With PBEsol, we obtain for Be<sub>2</sub>RuPt (P4/mmm, No. 123) (at a pressure of 8 GPa) a lowest zone-center optical phonon frequency (negative if imaginary) of 123.2 cm-1.

With PET-MAD-S 1.6 (machine-learned potential), we obtain for LiNbO<sub>3</sub> (P2<sub>1</sub>/c, No. 14) (uniaxially strained by -1.5% along [010]) a strain energy per atom of 0.765 meV/atom and a stress along the uniaxial loading direction (positive for tension) of -1.353 GPa.

With PBEsol, we obtain for V3RuCo2Si3 (Imm2) (-1.2% biaxial strain in the (001) plane) an average volume per atom of 14 Å^3/atom.

With revPBE, we obtain for Hf<sub>3</sub>SiO<sub>8</sub> (Cmmm, No. 65) an average volume per atom of 12 Å^3/atom.

Calculations on rhombohedral As1 Br1 Zn2 (#160) with LDA yield an average volume per atom of 24 Å^3/atom.

Calculations on ordered ScIn<sub>0.5</sub>Ga<sub>0.5</sub>O<sub>3</sub> (P-6m2, No. 187) with HSEsol yield a computed bandgap of 3.9 eV.

Calculations on PdPt<sub>3</sub>Ge<sub>4</sub> (Pm, No. 6) (biaxially strained by +0.75% in the (010) plane) with PBE yield an average volume per atom of 17 Å^3/atom.

With SevenNet-0 (machine-learned potential), we obtain for YNbO<sub>4</sub> (P2/c, No. 13) (initial space group Pc) a structural energy difference relative to the P2/c form of 0.00 meV/atom.

Calculations on ordered Mg<sub>0.25</sub>Zn<sub>0.75</sub>O (I-42m, No. 121) (biaxially strained by +0.75% in the (100) plane) with rigid-ion Morse (force field) yield a strain energy per atom of 0.292 meV/atom and a ⟨σ<sub>∥</sub>⟩ (tension positive) of 0.518 GPa.

Calculations on ZrTiNbN<sub>3</sub> (P3m1, No. 156) with PBE yield an average volume per atom of 11 Å^3/atom.

With PBE, we obtain for MgCr2O4 (Cmc21) (-1% uniaxial strain along [001]) a longest O–X distance (X = first-shell neighbor) of 2.262 Å and an average lateral strain of 0.241 %.

Calculations on NaCs₂SbCl₆ (P4/mmm, No. 123) (P4/mmm order with 67% unlike pairs) with PBEsol yield a relative energy E<sub>rel</sub> (reference: Fm-3m ordering) of 30.88 meV/atom.

With PBEsol0, we obtain for GeTiO<sub>4</sub> (P-3m1, No. 164) a computed min. direct gap of 5.607 eV.

Calculations on K2SbNbO6 (Pmm2) with PBEsol yield a lowest zone-center optical phonon frequency (negative if imaginary) of -103.1 cm-1.

Calculations on rhombohedral GeTe (biaxially strained by +2% in the (0001) plane) with PBE yield a computed min. direct gap of 0.471 eV.

With PBE, we obtain for a sheet of WS2 (+3% uniaxial strain along a shortest lattice vector) a mean NN distance of 2.411 Å, a z<sub>max</sub> − z<sub>min</sub> of the atomic positions of 3.117 Å, a d<sub>min</sub>(S–first shell) of 2.411 Å, a longest S–X distance (X = first-shell neighbor) of 2.436 Å and a lateral strain ε<sub>lat</sub> (in-plane) of -0.677 %.

Measurements on Zr0.5Ti0.5O2 (alloy, Pbcn) find a band gap of 3.65 eV (diffuse reflectance at room temperature). With HSEsol, we obtain for ordered Zr<sub>0.5</sub>Ti<sub>0.5</sub>O<sub>2</sub> (I-4m2, No. 119) a computed min. direct gap of 4.050 eV.

Measurements on CdF2 (Fm-3m) find a smallest direct gap of 8.4 eV. With HSE06@PBE, we obtain for CdF<sub>2</sub> (P-3m1, No. 164) a computed min. direct gap of 4.633 eV.

With r2SCAN+rVV10, we obtain for ordered MoS<sub>0.25</sub>Se<sub>0.25</sub>Te<sub>1.5</sub> (P3m1, No. 156) (biaxially strained by -0.8% in the (0001) plane) a unit-cell parameter a of 3.438 Å, a cell length c of 27.78 Å, a crystal density of 7.360 g/cm3, a mean NN distance of 2.639 Å, a d<sub>min</sub>(S–first shell) of 2.454 Å and a longest S–X distance (X = first-shell neighbor) of 2.454 Å.

With PBEsol, we obtain for Nb<sub>2</sub>Se<sub>5</sub> (I4/mmm, No. 139) (at a pressure of 2 GPa) a density of states within about 0.2 eV of the Fermi energy of 0.503 states/eV per atom.

Calculations on a sheet of BiInSe<sub>3</sub> with PBEsol yield a vacuum work function of 5.8 eV.

Calculations on KMgSb (P4/nmm, No. 129) (in the KMgBi lattice) with PBEsol yield a bulk elastic modulus of 18 GPa.

With PBEsol, we obtain for Ba2CaTi3O9 (Cmmm) (+1.2% shear strain between [001] and [100]) a strain energy per atom of 0.605 meV/atom and a shear component of the stress tensor of 1.375 GPa.

With PBE, we obtain for WMoSb2 (P-6m2) a density of states within about 0.2 eV of the Fermi energy of 0.515 states/eV per atom and an avg. Fermi velocity v<sub>F</sub> of 4.985 10⁵ m/s.

Calculations on Zr<sub>6</sub>CN<sub>3</sub> (R3, No. 146) (uniaxially strained by +0.75% along [0001]) with PBE yield a density of states within about 0.2 eV of the Fermi energy of 0.625 states/eV per atom, a strain energy per atom of 0.781 meV/atom and a stress along the uniaxial loading direction (positive for tension) of 2.220 GPa.

Calculations on ordered Sn<sub>0.5</sub>Si<sub>4.5</sub>C (Cm, No. 8) (-3% [010] uniaxial strain, lateral dimensions fixed) with PBEsol yield a mean NN distance of 2.068 Å, a d<sub>min</sub>(C–first shell) of 1.903 Å and a longest C–X distance (X = first-shell neighbor) of 2.166 Å.

Calculations on L10 PtHg with r2SCAN yield a density of states within about 0.2 eV of the Fermi energy of 0.259 states/eV per atom, an avg. Fermi velocity v<sub>F</sub> of 10.93 10⁵ m/s, a VRH shear modulus G of 34.70 GPa, an isotropic Young's modulus in the Voigt–Reuss–Hill (VRH) scheme of 97.15 GPa, a single-crystal elastic constant C11 of 226.8 GPa and a single-crystal elastic constant C12 of 115.5 GPa.

Calculations on Cd6SeSTe4 (P3) with LDA yield an average volume per atom of 30 Å^3/atom.

Calculations on CrMn<sub>5</sub>GaGe (Amm2, No. 38) with PBEsol (remark: doubtful) yield a unit-cell parameter a of 4.113 Å, a cell length b of 5.180 Å, a cell length c of 8.687 Å, a crystal density of 8.416 g/cm3, a mean NN distance of 2.447 Å and a d<sub>min</sub>(Mn–first shell) of 2.423 Å.

With PBE, we obtain for VReSe4 (P-6m2) (on the lattice of MoReSe4) a net magnetization of 0.2 μ_B/atom.

With MS2, we obtain for a sheet of MoS<sub>2</sub> a computed bandgap of 1.8 eV.

Calculations on NbW<sub>2</sub>MoS<sub>8</sub> (Pmm2, No. 25) (biaxially strained by +2% in the (010) plane) with r2SCAN+D3(BJ) yield a density of states within about 0.4 eV of the Fermi energy of 0.214 states/eV per atom, a strain energy per atom of 12.03 meV/atom and a ⟨σ<sub>∥</sub>⟩ (tension positive) of 5.379 GPa.